- SnSi₂Ge₃ in Cm, -2% isotropic strain within the (001) plane: GGA-PBEsol V/N 22.8 Å³/atom
- Mo₃B₄ in Immm: HSE V/N 9.5 Å³/atom
- ZnSc₂Zr in P4/mmm: GGA-PBEsol V/N 20.3 Å³/atom
- HfTi3Si2C6 in P3m1, +0.75% biaxial strain in the (0001) plane: GGA-PBEsol V/N 12.5 Å³/atom
- CoGa₂ in P4/mmm, +2% isotropic strain within the (110) plane: r2SCAN+rVV10 V/N 14.8 Å³/atom
- MoAlO₄ in Cmmm: r²SCAN V/N 9.9 Å³/atom
- GeGaSbSe in P3m1: DFT-LDA (remark: doubtful: it relaxed to a cell whose proportions differ from the given one's by over 8%) V/N 25.5 Å³/atom
- InAl₃As₃N in Pm: HSE V/N 20.2 Å³/atom
- Zr₃Ru₃Ir₃AlIn₂ in Imm2: GGA-PBEsol V/N 16.1 Å³/atom
- lithium aluminate in Pna2₁: AM05 V/N 10.4 Å³/atom [experiment: LiAlO2 (P41212): volume = 10.43 Å³/atom (345 K, diffraction)]
- copper selenite in P1̄, under 6 GPa pressure: rVV10 (remark: not the ground state) V/N 11.7 Å³/atom [experiment: CuSeO3 (P21/c) at ambient pressure: volume = 13.36 Å³/atom (diffraction)]
- Al4P3As in Amm2, -4.5% biaxial strain in the (010) plane: GFN1-xTB (tight binding) V/N 20.3 Å³/atom
- NiO₂F₂ in P1̄, +1.2% strain applied along the [010] axis: r2SCAN+rVV10 V/N 10.8 Å³/atom
- Ba₃AsCl₃ in Pm3̄m: PET-OMAD-S (machine-learned potential) V/N 37.2 Å³/atom
- Y₂Mn₂CoCuGe₄ in C222: HSE V/N 17.8 Å³/atom
- BaRhGeSi₂ in I4mm: AM05 V/N 19.5 Å³/atom